Within PBE+U, Ag5CrO4 [Pmn21, #31] is found to have a magnetic moment of 0.00 μB per atom.

ilmenite NiTiO3 [R-3] (-2.4% uniaxial strain along [1-100]) was studied in DFT-PBE, where its magnetic moment equals 0.40 μB per atom. As measured, unstrained NiTiO3 (R-3) has a saturation moment per atom of 0.446 μB (in a saturating field, 1.5 K, pulsed-field magnetisation).

HfZrV2S8 [P2/m] (+6.75% shear strain between [010] and [100]) was studied in PBE+D3(BJ), where its magnetic moment equals 0.17 μB per atom.

Pb2FeTaO6 [Fm-3m] (spins ferromagnetic) was studied in DFT-r2SCAN, where its magnetic moment equals 0.50 μB per atom.